Calculated properties

When In2P2S2SeTe5 (space group #1) (uniaxial [010] strain of +1%, laterally clamped) is calculated with DD-RSH-CAM, the theoretical band gap is 1.57 eV.
We ran PBEsol on Au2MgMn2Sn (space group #44) (remark: not the ground state) and found that its theoretical band gap is 0.00 eV.
When BiF6Sb (space group #38) is calculated with DD-RSH-CAM+SOC, the theoretical band gap is 6.48 eV.
We ran HSE06 on Cu3N (space group Pm-3m) (+1.5% uniaxial strain along [111]) and found that its theoretical band gap is 0.94 eV. Measurements on unstrained Cu3N (anti-ReO3, Pm-3m) find an optical gap of 1.92 eV (UV-vis absorption).
We ran MS1 on NaCl-type ScSe (+1% biaxial strain parallel to (001)) and found that its theoretical band gap is 0.00 eV.
When Co4GaY (space group #216) (-3% strain applied along the [001] axis) is calculated with PBEsol+DMFT, the theoretical band gap is 0.00 eV.
We ran r2SCAN+D4 on AgK3Na2Te3 (space group #38) and found that its theoretical band gap is 1.67 eV.
We ran N12-SX on Sr2HfO4 (space group Pbam) (+3% biaxial strain in the (001) plane) and found that its theoretical band gap is 5.18 eV.
When As3P (space group #2) is calculated with PBE0, the theoretical band gap is 0.92 eV.
We ran GW (G0W0@r2SCAN) on Rb4SeTe (space group #166) and found that its theoretical band gap is 3.36 eV.
When BaSrAl4S4Se4 (space group C222) (at 2 GPa) is calculated with DD-RSH-CAM, the theoretical band gap is 5.06 eV.
When LaAuSO2 (space group P21) (-3.6% biaxial strain in the (001) plane, other dimensions held) is calculated with evGW0@r2SCAN, the theoretical band gap is 3.09 eV.
We ran r2SCAN on IrLa2Pd (space group #38) and found that its theoretical band gap is 0.00 eV.
We ran AM05 on AuCu (space group #187) and found that its theoretical band gap is 0.00 eV.
When cubic Mn2RuSn (space group #216) is calculated with HSE06, the theoretical band gap is 0.00 eV.
When delafossite YCuO2 (space group R-3m) (+1.5% shear strain between [11-20] and [1-100]) is calculated with TASK, the theoretical band gap is 3.49 eV. Experiment gives unstrained YCuO2 (phase not stated) an optical gap of 3.5 eV.
We ran HSE06 on MgNiO2 (space group I41/amd) (remark: not the ground state) and found that its theoretical band gap is 3.50 eV.
We ran GW (G0W0@PBE) on Ba2BeN2 (space group #139) (+1.5% strain applied along the [100] axis) and found that its theoretical band gap is 1.57 eV.
We ran LDA on NaInSi (space group P4/nmm) (on the lattice of NaAlSi) and found that its theoretical band gap is 0.00 eV.
We ran PBE0-1/3+SOC on MgTe5Zn4 (space group #119) and found that its theoretical band gap is 3.18 eV.
We ran HSE06 on TeZr (space group #187) and found that its theoretical band gap is 0.00 eV.
When Zr3AlC2 (space group P63/mmc) (on the lattice of Ti3AlC2) is calculated with r2SCAN+SOC, the theoretical band gap is 0.00 eV.
We ran r2SCAN on MoP2 (space group #12) (+3% biaxial strain parallel to (001), zero out-of-plane strain) and found that its theoretical band gap is 0.00 eV. When unstrained MoP2 (orthorhombic Cmc21) is measured, the band gap is 0 eV (metallic, no gap).
We ran WC on InIrMgZr (space group #216) (+1.5% strain applied along the [110] axis) and found that its theoretical band gap is 0.68 eV.
When Br6CdRbSc (space group #149) is calculated with N12-SX, the theoretical band gap is 4.20 eV.
When Cu2MnSe4Si (space group #121) is calculated with PBEsol+DMFT, the theoretical band gap is 1.39 eV.
We ran r2SCAN+rVV10 on rhombohedral BaBiO3 (+0.75% biaxial strain parallel to (11-20)) (remark: doubtful: the cells may differ in a second way, such as a distortion that only some of them made, so their differences needn't come from the stated change) and found that its theoretical band gap is 0.29 eV.
When Mg2SSe (space group #166) is calculated with revPBE0, the theoretical band gap is 3.71 eV.
We ran r2SCAN0 on AlAs3BIn (space group #8) and found that its theoretical band gap is 1.79 eV.
We ran GW (G0W0@r2SCAN) on vacancy-ordered double perovskite Br6Cs2Hf and found that its theoretical band gap is 5.80 eV.
When Pb4PdPt (space group #123) is calculated with PBEsol, the theoretical band gap is 0.00 eV.
When AgBiSe3Sr (space group #63) is calculated with HSE12+SOC, the theoretical band gap is 1.13 eV.